Calculated properties

crystal & space group & method & total magnetic moment per atom [μB per atom] & experiment \\
\hline
EuSe$_2$ (europium diselenide) & #140 & B3LYP & 2.33 & saturation moment per atom = 2.333 μB (tetragonal, single crystal, in a saturating field, 2 K, isothermal magnetisation) \\